Calculations on KCu3S2 in C2/m, no. 12 (at the r2SCAN geometry) with G0W0 and the Wannier-Mott model, for the lowest exciton, which may be dark or indirect (remark: estimated for the indirect exciton, with the direct one at 1.57 eV, and with the binding by the Wannier–Mott model) yield a calculated optical band gap energy of 1.49 eV. Measurements on KCu3S2 (C2/m) find a band gap of 1.46 eV (powder, UV-vis absorption).
With r2SCAN with HSE06 band edges, we obtain for substitutional vanadium on the antimony site in SbO2F in Cc, no. 9 (in equilibrium with the host's decomposition products) a defect formation energy at mid-gap of 0.25 eV.
Calculations on recoil-free γ-ray resonance absorption by gold-197 in Ca2AuAl3 in P6_3/mmc, no. 194 with DFT (r2SCAN) yield an electric quadrupole splitting at the gold nucleus of 0.08 mm/s, an electric field gradient Vzz at Au of 0.71 ×10²¹ V/m² and a η of the EFG at Au of 0.00.
Calculations on the point defect V_In in Sr2InTaO6 in P2_1/c, no. 14 with r2SCAN with HSE06 band edges yield a PL FWHM (300 K, electron capture, initial charge -2) of 0.73 eV.
With DFT-PBEsol, we obtain for α-GeTe in R3m, no. 160 a G_iso of 33.1 GPa, an E (polycrystalline average) of 79.1 GPa, a Poisson's ratio (polycrystalline average) of 0.195, an elastic tensor component C11 of 106 GPa, an elastic tensor component C12 of 17.7 GPa and an elastic tensor component C13 of 25.4 GPa. Measurements on it find a shear modulus of 20 GPa (resonant ultrasound spectroscopy at room temperature), a Young's modulus of 50.9 GPa (resonant ultrasound spectroscopy at room temperature) and a Poisson's ratio of 0.27 (resonant ultrasound spectroscopy at room temperature).
With r2SCAN+rVV10, we obtain for NiSb2 (010) [Pnnm] on a BaAu2P4 (001) [Fddd] substrate (remark: this method failed a lab check: work of separation) an interfacial work of separation of 1.27 J m-2.
With DFT (r2SCAN), we obtain for Ca2MgAuN in P4/mmm, no. 123 an electric field gradient Vzz at Au of 8.75 ×10²¹ V/m², a η of the EFG at Au of 0.00, a magnitude of CQ(Au) of 116 MHz and an Au NQR frequency ν_NQR (highest line) of 57.9 MHz.
Calculations on FeRuAl2 in I4/mmm, no. 139 with DFT (r2SCAN) yield a maximum sphere-projected spin moment of 2.42 μ_B.
With r2SCAN with HSE06 band edges, we obtain for the point defect Cl_O in Li3NbO4 in P2/c, no. 13 (4g position, fractional coordinates 0.26, 0.14, 0.02, growth environment where the defect forms most readily) (remark: further charges may be stable) a defect formation energy at mid-gap of 0.61 eV.
Calculations on recoil-free γ-ray resonance absorption by gold-197 in BaPd2Au in R-3m, no. 166 with DFT (r2SCAN) yield an electric quadrupole splitting at the gold nucleus of 3.59 mm/s, an electric field gradient Vzz at Au of 33.8 ×10²¹ V/m² and a η of the EFG at Au of 0.00.
With DFT (r2SCAN), we obtain for IrVO5 in C2/c, no. 15 an electric field gradient Vzz at Ir of 16.8 ×10²¹ V/m², a η of the EFG at Ir of 0.62, a magnitude of CQ(Ir) of 331 MHz and an Ir NQR frequency ν_NQR (highest line) of 176 MHz.
With hybrid DFT (HSE06), we obtain for La3NiWO6S3 in P6_3/m, no. 176 a largest magnitude of the magnetisation integrated over one Ni-centred atomic sphere of 1.31 μ_B.
Calculations on Nb6FeRu in I4/mmm, no. 139 with r2SCAN+SOC yield a Fe orbital magnetic moment (spin quantization axis along c) of 0.050 μ_B, a Fe orbital moment for magnetization along the a axis of 0.055 μ_B and a Ru orbital moment for magnetization along the a axis of 0.009 μ_B.
With r2SCAN+rVV10, we obtain for RbBiHg2Br8 in P-1, no. 2 an electric field gradient Vzz at Hg of -33.8 ×10²¹ V/m², a η of the EFG at Hg of 0.37, a magnitude of CQ(Hg) of 316 MHz and a Hg NQR frequency ν_NQR (highest line) of 162 MHz.
Calculations on LaCu2PuO2Se2 in P4mm, no. 99 with DFT (r2SCAN) yield a 5d orbital population per La atom (occupied states) of 1.3, a centroid of the occupied La 5d PDOS (E_VBM = 0) of -4.88 eV, a 4f orbital population per La atom (occupied states) of 0.2, a centroid of the occupied La 4f PDOS (E_VBM = 0) of -3.78 eV, a 3d orbital population per Cu atom (occupied states) of 9.8 and a centroid of the occupied Cu 3d PDOS (E_VBM = 0) of -2.84 eV.
With r2SCAN+rVV10 and r2SCAN, we obtain for α-V2O5 in Pmmn a polaron effective mass m*p (electron) of 6.1 m₀ and a m_pol (holes) of 6.8 m₀.
Calculations on TaVIr2 in P4/mmm, no. 123 with r2SCAN+SOC yield a magnetocrystalline anisotropy constant of 0.80 MJ/m³ and a magneto-crystalline anisotropy energy E_MCA of 0.30 meV per magnetic atom.
Calculations on Rb2CdNp3S8 in Cm with r2SCAN+rVV10 yield an E_VBM − E_VBM(opposite spin) of 0.66 eV and an E_CBM(opposite spin) − E_CBM of 0.81 eV.
With r2SCAN0, we obtain for ErSi in Cmcm, no. 63 an E_f of -0.91 eV atom⁻¹.
With DFT (r2SCAN), we obtain for La4Co3Ni in Pmm2, no. 25 a Curie–Weiss temperature of 525 K.
With DFT (r2SCAN), we obtain for RbHB2P2O9 in P21/c (at 300 K) a median mean free path (MFP) of heat-conducting phonons of 2.2 nm and a median lifetime of heat-carrying phonons of 1.4 ps.
Calculations on Fe (110)/Si3N4 (10−10) (α-silicon nitride structure) with r2SCAN+rVV10 (remark: this method failed its lab check) yield an interfacial work of separation of 2.52 J m-2, an interfacial work of adhesion (bounded above by 2γ of the metal) of 2.52 J m-2 and a Young–Dupré contact angle of 97 degrees.
With r2SCAN+rVV10, we obtain for the 197Au Mössbauer spectrum of C10H10AuN2S8 in P-1 an electric quadrupole splitting at the gold nucleus of 1.66 mm/s, an electric field gradient Vzz at Au of 14.9 ×10²¹ V/m² and a η of the EFG at Au of 0.55.
With r2SCAN+rVV10, we obtain for Sr4PS2 in Cmcm, no. 63 a magnetization M of 0.00 Bohr magnetons per atom.
Calculations on LaPtAg in Pnma, no. 62 with DFT (r2SCAN) yield a η of the EFG at Ag of 0.13.
Calculations on Ba2MgAsP in Cmc2_1, no. 36 with HSE06+SOC yield an undoped Seebeck coefficient at 600 K in the density-of-states scattering model of -692 μV K⁻¹.
Calculations on CaLa3Ir in P-1, no. 2 with DFT (r2SCAN) yield a magnitude of CQ(Ir) of 568 MHz and an Ir NQR frequency ν_NQR (highest line) of 285 MHz.
With r2SCAN with HSE06 band edges, we obtain for Fe on Al's site in Ca3Al2O6 in I4/mmm an E(+/0) - E_VBM of 1.11 eV.
With DFT (r2SCAN), we obtain for brannerite-type CdV2O6 in C2/m a polaron effective mass m*p (electron) of 5.3 m₀.
With r2SCAN shifted to the HSE06 gap, we obtain for Na3RhTi2S6 in C2/m, no. 12 a direct absorption coefficient at 589 nm of 9.3 per μm.
Calculations on conduction electrons in Zr2InC MAX phase with HSE06+SOC yield a Seebeck coefficient at 600 K and a carrier concentration of 1e+21 cm⁻³ of 3 μV K⁻¹.
Calculations on amorphous Al0.5Ca0.5O0.76N0.33 on GaN with r2SCAN with hybrid band edges (remark: a learned potential made the glass; this method missed its lab check) yield a VBO (barrier for holes from the semiconductor into the insulator) of -0.493 eV.